[r²SCAN+U] CaV4O6 [P21/m]: volume = 10.5 Å³ per atom
[DFT (r2SCAN)] hexagonal Sc2Mn12Si7 (scandium manganese silicide) [P-6]: volume = 14.1 Å³ per atom
[DFT (r2SCAN)] orthorhombic MgIr2B2 (magnesium iridium boride) [Fddd]: volume = 13.7 Å³ per atom
[DFT (r2SCAN)] Hf2Ta2SiC3 [R3m], no spin: volume = 13.2 Å³ per atom
[DFT (r2SCAN)] orthorhombic InGa2AlO6 (indium gallium aluminum oxide) [Pna2_1]: volume = 10.8 Å³ per atom
[hybrid DFT (HSE06)] orthorhombic SrSnN2 (strontium tin nitride) [Pna2_1]: volume = 17.9 Å³ per atom
[r²SCAN+U] orthorhombic BaNiF4 (barium nickel fluoride) [Cmc2_1]: volume = 14.6 Å³ per atom [lab value: volume = 14.59 Å³/atom (296 K, diffraction)]
[r²SCAN+rVV10] monoclinic CsCuPdSe5 (cesium copper palladium selenide) [P2_1/m]: volume = 26.4 Å³ per atom